Compound  Symmetry  System  Functional  Result  measured
PdV4O9  P4/n  -  r²SCAN+U  bulk elastic modulus 68 GPa  -
C14 TaFe₂  -  -  r²SCAN with spin-orbit coupling in second variation  orbital contribution μL to the moment of the most magnetic atom in r²SCAN 0.074 μ_B  -
CuHgPCl  P2₁/c, No. 14  -  r²SCAN+rVV10  V/N 21.1 A^3/atom  -
BaSnSb2S6  P-1  -  r²SCAN  density 4.11 g cm⁻³; energy relative to competing phases 35 meV per atom; E_coh 3.62 eV/atom  -
BaIn₂Ge₂As₂  R-3m, No. 166  -  r²SCAN+rVV10  formation energy from the elements -0.54 eV/atom  -
Mn₂MoSi (manganese molybdenum silicide)  Fm-3m, No. 225  -  r²SCAN  net spin moment 0.00 μ_B/atom  -
Li3MnC  P4/nmm  -  r²SCAN  formation energy from the elements 0.06 eV/atom  -
Mn-Pd compound Mn₂Pd  Cmcm, No. 63  -  r²SCAN  noncollinear stabilization energy relative to the most stable collinear configuration 0.0 meV per magnetic atom; frozen-geometry noncollinear (NCL) energy gain 0.0 meV per magnetic atom; energy lowering from the most stable planar or collinear to a non-coplanar spin structure 0.0 meV per magnetic atom; energy gain ΔE of the lowest spin order identified, collinear or noncollinear, vs. the candidate's own order 0.0 meV per magnetic atom; net moment per magnetic atom from an unconstrained noncollinear calculation 0.00 μ_B; magnetization allowing for noncollinear spins 0.00 T  -
Cu₂NiCl₆ (copper nickel chloride)  C2/m, No. 12  -  r²SCAN+U  theoretical bandgap 0.68 eV  -
CoBeSi (cobalt beryllium silicide)  Cmcm, No. 63  NSP calculation  r²SCAN  density 5.51 g cm⁻³; E_coh 4.65 eV/atom; electronic density of states at the Fermi level N(EF) 0.235 per eV per atom  -
YFeAsO₆  P1, No. 1  -  r²SCAN+U+rVV10  net spin moment 0.00 μ_B/atom  -
BiCu₃O₆ (bismuth copper oxide)  Cmmm, No. 65  -  r²SCAN  highest magnetic moment on any atom 0.87 μ_B; saturation magnetic polarisation Js 0.42 T; spin polarization ratio at the Fermi energy (absolute value) 96 %; energy of the lowest non-ferromagnetic order relative to the ferromagnetic state 14 meV per magnetic atom  -
Ga₂Te₃ (gallium telluride)  Cc, No. 9  -  r²SCANh  V/N 32.0 A^3/atom  -
Si₄Se₉  P2₁, No. 4  -  r²SCAN+rVV10  theoretical bandgap 1.49 eV  -
ZnGa₂SnN₄ (zinc gallium tin nitride)  Pc, No. 7  -  r²SCAN  formation energy from the elements -0.37 eV/atom  -
ScHf(CN2)2N  C2/m  -  r²SCAN+rVV10  theoretical bandgap 2.67 eV  -
BaSc₂O₄ (barium scandium oxide)  C2/c, No. 15  -  r²SCAN  V/N 14.0 A^3/atom  volume 14.01 Å³/atom (diffraction)
V-In-Sn compound V₃In₂Sn₅  P4/mbm, No. 127  -  r²SCAN  highest magnetic moment on any atom 2.33 μ_B; saturation magnetic polarisation Js 0.00 T; spin polarization ratio at the Fermi energy (absolute value) 0.00 %  -
Mn-Co-Ru compound Mn₃CoRu₄  P6₃/mmc, No. 194  -  r²SCAN  shear modulus G 91 GPa; E-modulus 237 GPa  -
CaTiVCoCu  Cmcm, No. 63  -  r²SCAN  formation energy from the elements 0.01 eV/atom  -
Li₄Lu₇HfTa₄O₂₃N  P1, No. 1  -  r²SCAN  density 8.31 g cm⁻³; energy relative to competing phases 29 meV per atom; E_coh 6.94 eV/atom  -
Co₂PtGe (cobalt platinum germanide)  I-4m2, No. 119  -  r²SCAN  density 12.69 g cm⁻³; energy relative to competing phases 173 meV per atom; E_coh 4.82 eV/atom; electronic density of states at the Fermi level N(EF) 0.67 per eV per atom  -
FrRbRaSrBi₂(010) slab  Pmc2₁, No. 26  -  r²SCAN  ionization energy 2.21 eV  -
HgP2  P63/mmc  -  r²SCAN+rVV10  shear modulus G 19 GPa; E-modulus 47 GPa  -